DFT results

Q: What does r2SCAN give for Au2 Ca2 Cu3 (No. 12)?
A: The volume is 18.9 Å³/atom.

Task: estimate the WC result for Ag1 Na1 O4 P1 Tl1 (No. 82) (on the lattice of KNaTlPO4).
Answer: mean electron mass 0.64 m_e

When unstrained Ni1 Sb1 Y1 (F-43m) is measured, the volume is 20.96 Å³/atom (diffraction).
Q: What does SCAN give for Ni1 Sb1 Y1 (No. 216) (-1.6% biaxial strain in the (001) plane)?
A: The volume is 20.2 Å³/atom.

Task: estimate the PBEsol result for Co2As (I4/mmm).
Answer: shear modulus (Hill average) 88.36 GPa, Young's modulus (Hill average) 231.9 GPa, highest zone-centre vibration of the computed cell 330.6 cm⁻¹, Poisson's ratio (Hill average) 0.312, longitudinal speed of sound in a polycrystal 6.153 km/s and transverse speed of sound in a polycrystal 3.215 km/s

Task: estimate the HSE06 result for Al4 As1 N2 Sb1 (No. 25).
Answer: density of states within about 0.2 eV of the Fermi level 0.135 states/eV per atom

Task: estimate the LDA (VWN) result for CsFeO2 (Fd-3m) (remark: not the ground state).
Answer: net moment 0.93 μB/atom

Q: What does AM05 give for Ge1 O3 Zn1 (No. 155) (on the lattice of NiGeO3)?
A: The computed smallest direct gap is 2.137 eV.

Task: estimate the PBEsol result for Fe1 Rh3 (No. 194) (on the lattice of NbRh3).
Answer: net moment 0.88 μB/atom

Q: What does LDA give for Au4Sn3Sb (I4/mmm) (remark: doubtful: it includes the strain energy of another functional's geometry)?
A: The energy of formation is -0.14 eV/atom.

Task: estimate the PBEsol result for a free-standing 2D crystal of Cl1 Cr1 O1 (+1% uniaxial strain in its plane, at right angles to a shortest lattice vector).
Answer: electron affinity 4.96 eV

Task: estimate the r2SCAN result for Ag1 Al1 Ba1 F6 (No. 149).
Answer: volume 16.2 Å³/atom

Task: estimate the vdW-DF2 result for ScZrBi (I4/mmm) (remark: without LO-TO splitting).
Answer: top optical phonon 183 cm-1

In experiments on unstrained InGaS3 (hexagonal, P65), a = 6.6, c = 17.9 Å (single crystal, 100 K, single-crystal X-ray diffraction).
Q: What does HSE06 give for InGaS3 (P61) (-2% biaxial strain in the (0001) plane)?
A: The lattice constant a is 6.655 Å, the lattice constant c is 18.36 Å, the density is 3.971 g/cm³, the mean distance to the nearest neighbour is 2.302 Å, the shortest distance from In to its first shell of neighbours is 2.473 Å and the longest distance from In to its first shell of neighbours is 2.711 Å.

Task: estimate the r2SCAN+D3(BJ) result for Nb3 Te2 (No. 139) (+0.75% uniaxial strain along [110]).
Answer: density of states within about 0.2 eV of the Fermi level 0.467 states/eV per atom, energy relative to the unstrained cell 0.751 meV/atom and uniaxial stress, positive in tension 1.537 GPa

Task: estimate the r2SCAN result for Ag3 N1 O3 Se1 (No. 161) (+1% uniaxial strain along [1-100]).
Answer: mean transverse strain -0.406 %

Task: estimate the PET-MAD-S 1.6 (machine-learned potential) result for As2 Bi3 Ga5 (No. 119).
Answer: bulk modulus 50 GPa

Q: What does LDA give for CaMoO4 (I41/a) (at 16 GPa)?
A: The mean electron mass is 3.68 m_e.

Q: What does MACE-MPA-0 (machine-learned potential) give for LaYO3 (P3m1) (remark: without LO-TO splitting)?
A: The top optical phonon is 457 cm-1.

Task: estimate the MACE-MPA-0 (machine-learned potential) result for Co3 Ni1 Pd3 (No. 107).
Answer: volume 13.0 Å³/atom

Task: estimate the r2SCAN-L result for Mo1 N4 Ta2 W1 (No. 156) (at 8 GPa).
Answer: density of states within about 0.2 eV of the Fermi level 0.303 states/eV per atom

Task: estimate the HSE06 result for Cu1 F6 La1 (No. 166).
Answer: energy of formation -2.88 eV/atom

Task: estimate the r2SCAN+D3(BJ) result for Al2 Li2 Se3 Te1 (No. 6).
Answer: mean electron mass 0.77 m_e

Q: What does PBEsol give for Ag3 Au1 Cu16 Hf4 (No. 215) (at 1.5 GPa)?
A: The density of states within about 0.4 eV of the Fermi level is 0.434 states/eV per atom.

Task: estimate the PET-OMat-S (machine-learned potential) result for Fe1 Mg1 Pd6 (No. 123) (-1% biaxial strain in the (001) plane).
Answer: volume 15.0 Å³/atom

Task: estimate the LDA result for Cs2 F6 Sn1 (No. 225).
Answer: elastic constant C44 9.20 GPa, Poisson's ratio (Hill average) 0.368, longitudinal speed of sound in a polycrystal 2.875 km/s, transverse speed of sound in a polycrystal 1.313 km/s and elastic Debye temperature 169.3 K

Q: What does HSE06 give for hemusite (Cu₆SnMoS₈)?
A: The computed smallest direct gap is 1.842 eV and the hole mass (harmonic mean over directions) is 0.622 m_e.

Task: estimate the HSE06 result for Pt2In3 (P-3m1).
Answer: computed band gap 0.00 eV

Q: What does PBEsol give for Al2 As4 Ga4 P1 Sb1 (No. 8)?
A: The volume is 23.2 Å³/atom.

Q: What does SOGGA give for NiCl3 (R-3)?
A: The net moment is 0.25 μB/atom.

Q: What does HSE06 give for Hf3Sc3CoSb2 (P-62m)?
A: The bulk modulus is 98 GPa.

Q: What does PET-OMat-S (machine-learned potential) give for Fe3 Mn2 Pd3 (No. 47) (+1.6% biaxial strain in the (001) plane) (remark: not the ground state)?
A: The volume is 14.2 Å³/atom.

Task: estimate the PBEsol result for Ga1 Ge1 Pt6 (No. 121) (+0.8% biaxial strain in the (001) plane).
Answer: density of states within about 0.2 eV of the Fermi level 0.531 states/eV per atom, energy relative to the unstrained cell 1.228 meV/atom and mean in-plane stress, positive in tension 1.785 GPa